First-principles data

Calculations on an alpha-HGaO$_2$(010) slab (Pnma, #62) (slab thickness = 4.5 Å) with PBE (remark: doubtful: it includes the strain energy of another functional's geometry) yield a specific surface energy of 1.22 J/m².
With r²SCAN+D3(BJ), we obtain for ordered HfSnS$_{1.5}$Se$_{2.5}$ (Pm, #6) a unit-cell parameter a of 6.550 Å, a cell parameter along the b axis of 3.711 Å and a c-axis length of 12.26 Å.
Experiment gives bulk GaP (F-43m) a smallest direct gap of 2.78 eV (298 K, at zone centre). With PBE+D4, we obtain for the (110) surface of zinc-blende GaP (F-43m) (9.6 Å film) a computed direct gap E$_g$,dir of 1.738 eV.
With PBE, we obtain for an atomically thin sheet of ordered MoTe$_{0.5}$Se$_{1.5}$ (remark: doubtful) a WF of 4.67 eV.
Calculations on a BiHo(001) slab (Fm$\bar{3}$m, #225) (slab thickness = 6.3 Å) with PBE+U (remark: doubtful: the cell isn't fully relaxed) yield a magnetic moment per atom of 1.95 μB per atom.
Calculations on the neutral Li interstitial ($\mathrm{Li_{i}}$) in rutile GeO$_2$ (P4$_2$/mnm, #136) (24-atom cell, O-rich growth conditions) with PW91 (remark: doubtful: it includes the strain energy of another functional's geometry) yield a ΔE$_f$ of 0.75 eV.
Calculations on Sb substituting for S (site 2 of 3) in WMo3S3Se5 (P3m1) (1 in 9) with PBE+D3(BJ) (remark: doubtful) yield a cell spin magnetic moment of 0.179 μB and a largest local spin magnetic moment μ$_{spin}$ of 0.023 μB.
With PBE, we obtain for Si substituting for In (site 1 of 2) in InGaAlN3 (Cm) (1 in 6) a substitution energy of -1.62 eV.
Experimentally, As2Se3 (P21/c) has a formation enthalpy of -102.5 kJ/mol (monoclinic, 298.15 K). With r²SCAN+D3(BJ), we obtain for monoclinic As2Se3 (P21/c) a formation energy of -0.13 eV atom⁻¹.
With AM05, we obtain for Cs substituting for Ba (site 1 of 2) in BaNbO3 (P63/mmc) (1 in 6) a substitution energy of 2.09 eV.
Calculations on HfLi$_8$O$_6$ (R$\bar{3}$, #148) with SevenNet-0 (machine-learned potential) yield a mean atomic volume of 9.1 Å³/atom.
With PBE, we obtain for ordered Al$_{0.25}$In$_{0.75}$P$_{0.5}$Sb$_{0.5}$ (Cm, #8) a bulk modulus B$_0$ of 48 GPa.
In the lab, BaCl2 (Fm-3m) shows a volume of 32.95 Å³/atom (diffraction). Calculations on cubic BaCl$_2$ with PET-OMAD-S (machine-learned potential) yield a mean atomic volume of 31.7 Å³/atom.
With r²SCAN, we obtain for In$_3$Ag$_2$Au$_3$Pd$_4$ (Imm2, #44) (remark: doubtful: it includes the strain energy of another functional's geometry) a formation energy of -0.34 eV atom⁻¹.
With HSE06@PBE, we obtain for the (110) surface of MgCdO2 (P4/mmm) (11.5 Å film) a conduction band minimum below the vacuum level of 3.61 eV.
When Ga2ZnO4 (Fd-3m) is measured, the density is 6.17 g/cm³ (spinel, single crystal) and a = 8.37 Å (spinel). Calculations on spinel Ga$_2$ZnO$_4$ (Fd$\bar{3}$m, #227) with PBE yield a D$_{calc}$ of 5.890 g/cm^3, a mean nearest-neighbour distance of 2.008 Å, a unit-cell parameter a of 8.464 Å and an average nearest-neighbor distance around Zn (CN = 4) of 2.003 Å.
Calculations on ordered Cd$_{0.5}$Zn$_{0.5}$Te (I$\bar{4}$2d, #122) with PET-MAD-S 1.6+D3(BJ) (machine-learned potential) yield a formation energy of -0.55 eV atom⁻¹.
Calculations on a sheet of AlGa7Te4Se4 with PBEsol (remark: doubtful) yield an ionization energy of 5.06 eV.
Calculations on SnTaSe$_4$ (P2/m, #10) with r²SCAN+rVV10 yield an electronic density of states near the Fermi level (within about 0.2 eV) of 0.401 states/eV per atom.
Calculations on Al$_2$GaAsSb$_2$ (Pm, #6) with HSE06@PBE yield a computed widest band gap in the vicinity of the Fermi level of 0.981 eV and a computed E$_{LUMO}$ − E$_{HOMO}$ of 0.981 eV.
With r²SCAN, we obtain for a neutral C vacancy (site 3 of 3) in Ti8C5 (R-3m) (26-atom cell, C-rich) (remark: doubtful: it includes the strain energy of another functional's geometry) a ΔE$_f$ of 2.32 eV.
Calculations on ordered Hf$_{0.625}$Zr$_{0.375}$Si (C2, #5) with r²SCAN (remark: doubtful: it includes the strain energy of another functional's geometry) yield a formation energy of -0.90 eV atom⁻¹.
With LDA, we obtain for ordered Sc$_{0.6}$Ga$_{0.4}$N (C2/m, #12) a unit-cell parameter a of 9.612 Å, a cell parameter along the b axis of 4.400 Å, a c-axis length of 6.741 Å, a D$_{calc}$ of 5.541 g/cm^3, a mean nearest-neighbour distance of 2.097 Å and a conventional-cell β of 133.6 degrees.
With PBE, we obtain for ordered CsAgI$_{1.5}$Cl$_{1.5}$ (Fmm2, #42) (remark: doubtful: the gap is so narrow that the bands may be inverted) a m$_h$* (harmonic average over directions) of 0.265 m0.